{"formula": "In4Al2N5Sb", "sg": "Cm", "xc": "r2SCAN", "average volume per atom [Å3/atom]": 17}
{"formula": "NiTaGe₂", "sg": "I4/mmm", "xc": "PBEsol", "average volume per atom [Å3/atom]": 15}
{"formula": "B2AsSb", "sg": "P3m1", "xc": "PBEsol", "average volume per atom [Å3/atom]": 16}
{"formula": "HfSSe", "sg": "P3m1", "xc": "rev-vdW-DF2", "average volume per atom [Å3/atom]": 23}
{"formula": "SnMg₅O₆", "sg": "C2/m", "xc": "SevenNet-0 (machine-learned potential)", "average volume per atom [Å3/atom]": 11}
{"formula": "MgCdBr₂I₂", "sg": "Pmm2", "xc": "PBE+D3(BJ)+SOC", "average volume per atom [Å3/atom]": 36}
{"formula": "NiFeO₂", "sg": "C2/m", "case": "uniaxial strain ε = -1% along [010]", "xc": "SevenNet-l3i5 (machine-learned potential)", "remark": "doubtful: it relaxed to a cell whose proportions differ from the given one's by over 8%", "average volume per atom [Å3/atom]": 10}
{"formula": "Mg2AsCl", "sg": "P3m1", "case": "+1.2% biaxial strain in the (0001) plane", "xc": "PBEsol", "average volume per atom [Å3/atom]": 23}
{"formula": "NaSb₃O₉", "sg": "P6/mmm", "xc": "PBE", "average volume per atom [Å3/atom]": 15}
{"formula": "AlPdLi₂", "sg": "F4̄3m", "xc": "PBEsol", "average volume per atom [Å3/atom]": 14, "lab value": "volume = 13.72 Å³/atom (diffraction)"}
{"formula": "wurtzite SiGe", "sg": "P63mc", "case": "+2% biaxial strain in the (0001) plane", "xc": "PET-OMat-S (machine-learned potential)", "average volume per atom [Å3/atom]": 23}
{"formula": "L12 Zn₃Nb", "xc": "PBEsol", "average volume per atom [Å3/atom]": 15, "lab value": "volume = 15.22 Å³/atom (diffraction)"}